Calculated properties

formula  symmetry  case  theory  calculated band gap [eV]  lab value
ordered Cd0.2Zn0.8Te  R3m  -  TPSSh  1.7  -
Mg2SiGePSb3  P1  -  HSE06  1.3  -
InAl2PAs2  P3m1  +2% uniaxial strain along [0001], other dimensions held  r2SCAN  1.2  -
MgZnCd2Te4  Cm  +3% biaxial strain in the (010) plane  PBEsol  0.7  -
Na4Au2PBi  Amm2  -  evGW0@r2SCAN  0.6  -
Zr6GaZn  P-6m2  -  LDA+SOC  0.0  -
BeCdZn2S4  R3m  +1.5% biaxial strain in the (0001) plane  optB88-vdW  1.7  -
Pd4Au4Ge  I4/mmm  -  HSE06  0.0  -
Nb2Fe3Co  R-3m  -  HSE06  0.0  -
rutile SnO2  -  +2.4% biaxial strain in the (110) plane  HSE06  2.3  unstrained SnO2 (rutile, P42/mnm): band gap 3.8 eV (powder, UV-vis-NIR diffuse reflectance)
Zn2GeO4  Imma  -  HSE06  3.2  Zn2GeO4 (R-3): band gap 4.9 eV (300 K)
Mg2In3GaO8  R-3m  -  HSEsol+SOC  3.5  -
TaPd2P2  P-3m1  on the lattice of ZrPd2P2  LDA  0.0  -
MoZn2Al  P4/mmm  +1.5% shear strain between [100] and [001]  HISS  0.0  -
Au4Mg3In5  P-43m  -  OFR2  0.0  -
Cu3In2GaTe6  Cm  -  HSEsol  0.0  -
CdGeP2  P-4m2  on the lattice of ZnGeP2  HSE06  0.7  CdGeP2 (chalcopyrite, I-42d): band gap 1.72 eV (300 K, direct, undoped)
HfMoN2  P-6  -  PBEsol+DMFT  0.0  -
IrRhHgGa  F-43m  -  vdW-DF2  0.0  -
SrSnF6  P312  +1.8% shear strain between [11-20] and [1-100]  WC  5.2  -
YCuP  P-62m  -  HSE06  0.0  -
Ca2Zn2AsS2Cl  Imm2  -  HSE06  1.4  -
Sc4ZrRh  P4/mmm  -  r2SCAN+SOC  0.0  -
LaIn2Al  P4/mmm  -  rVV10  0.0  -